DFT results

1. Pt2Bi3 in #194: PET-OMat-S (machine-learned potential) (remark: without LO-TO splitting) highest optical phonon frequency at Γ 119 cm^-1
2. Al3P2N, sheet: RPBE E_vac − E_VBM 4.7 eV
3. InGaAlAs3 in #8: MACE-MPA-0 (machine-learned potential) incompressibility 62 GPa
4. NbS2 in #166: PBE+D3(BJ) electronic DOS in a window of about ±0.2 eV centered on the Fermi energy 0.560 states/eV per atom, Fermi-surface average of vF 4.609 10⁵ m/s
5. ZrSnS4 in P-3m1: DFT (LDA) V/N 21 Å3/atom
6. ordered Ge0.5Si0.5O2 in #5, +1.5% uniaxial strain along [100]: DFT-PBE (remark: doubtful) harmonic mean of the directional hole effective masses 4.444 m_e
7. zircon-type LuPO4: DFT-PBEsol static dielectric constant 9
8. TaNbAsBi in Imm2: PET-OMAD-S (machine-learned potential) V/N 20 Å3/atom
9. K2PdBr4 in #123: DFT-PBEsol (remark: doubtful) static dielectric constant 6
10. ScCu2InO4 in #12, +1% biaxial strain in the (010) plane: PBEsol+U V/N 13 Å3/atom
11. rock-salt ZnO in Fm-3m, +2% biaxial strain in the (111) plane: SevenNet-l3i5 (machine-learned potential) V/N 10 Å3/atom [lab value: unstrained ZnO (P63mc): volume = 11.90 Å³/atom (293 K, diffraction)]
12. CsKSnCl6 in #131: DFT-PBEsol density ρ 3.200 g/cc, average nearest-neighbor distance 2.698 angstrom, lattice parameter a 7.189 angstrom, c-axis length 10.11 angstrom
13. GaAl5P5As in #8: DFT-PBE V/N 21 Å3/atom
14. HfSi2 in I4/mmm: DFT-PBE density ρ 8.043 g/cc, average nearest-neighbor distance 2.681 angstrom, lattice parameter a 3.273 angstrom, c-axis length 9.043 angstrom, average distance from the Hf site to its 10 nearest neighbors 2.854 angstrom [lab value: HfSi2 (orthorhombic, Cmcm): density = 8.03 g/cm³ (theoretical (X-ray) density)]
15. TiSnSe4 in P3m1, +0.75% uniaxial strain along [0001]: DFT (LDA) strain energy per atom -0.019 meV atom⁻¹, σ (uniaxial, tension positive) 0.197 GPa
16. ordered In0.75Ga0.25N in #215, +0.75% biaxial strain in the (001) plane: DFT-PBEsol strain energy per atom 0.661 meV atom⁻¹, average in-plane stress (tensile positive) 1.105 GPa
17. ordered Mo0.5W0.5S0.5Se1.5 in #156: GLLB-SC harmonic mean of the directional hole effective masses 0.914 m_e
18. CO2 in P6222: HSE06@PBE calculated direct band gap 8.633 eV
19. antiperovskite Mn3PdN: DFT-PBEsol (remark: not the ground state) electronic DOS in a window of about ±0.2 eV centered on the Fermi energy 0.845 states/eV per atom, spin polarization around the Fermi energy 4.67 %, c12 98.20 GPa, c44 53.92 GPa, largest atomic spin magnetic moment 2.788 μB
20. ordered Sn0.125Si0.375Ge0.5 in #38, +1.2% shear strain between [100] and [001]: DFT-PBE calculated Eg 0.0 eV
21. 3C-SiC in F-43m, +1% biaxial strain in the (001) plane, other dimensions held: PW91 strain energy per atom 3.102 meV atom⁻¹, average in-plane stress (tensile positive) 4.922 GPa
22. Sn3S4Se2, sheet: r²SCAN+rVV10 calculated direct band gap 1.359 eV
23. ordered NaTa0.5Nb0.5O3 in #146, +0.5% uniaxial strain along [0001]: DFT-PBE strain energy per atom 0.124 meV atom⁻¹, σ (uniaxial, tension positive) 0.835 GPa
24. HgZn2Sn3P6 in #115: PW91 V/N 25 Å3/atom
25. La2PbZrO6 in #148: r²SCAN0 calculated Eg 4.4 eV
26. BiSbS3 in #8: PBE+D3(BJ) formation energy -0.4 eV per atom
27. ScTaO4 in #15: MACE-MPA-0 (machine-learned potential) energy per atom referenced to the P-4m2 structure -91.10 meV atom⁻¹
28. PbGe5 in #12, +1.5% uniaxial strain along [100]: PET-MAD-S 1.6 (machine-learned potential) strain energy per atom 1.314 meV atom⁻¹, σ (uniaxial, tension positive) 1.085 GPa
29. Fe7Co in #12, +1.5% uniaxial strain along [001]: MACE-MPA-0 (machine-learned potential) V/N 12 Å3/atom
30. W2TeMoO12 in Pmmm, at 3 GPa: DFT (LDA) (remark: doubtful: the gap is so narrow that the bands may be crossed or inverted) calculated direct band gap 0.263 eV
31. KNaAl2Te4 in I422: PET-OMAD-S (machine-learned potential) c44 13.03 GPa, Poisson's ratio (Hill) 0.237, longitudinal sound speed in the polycrystalline material 3.020 km/s, polycrystalline shear wave velocity 1.774 km/s, Debye temperature from elastic constants 189.2 K
32. Ga8P3NAs4 in #160, +1.5% biaxial strain in the (0001) plane: MACE-MPA-0 (machine-learned potential) V/N 21 Å3/atom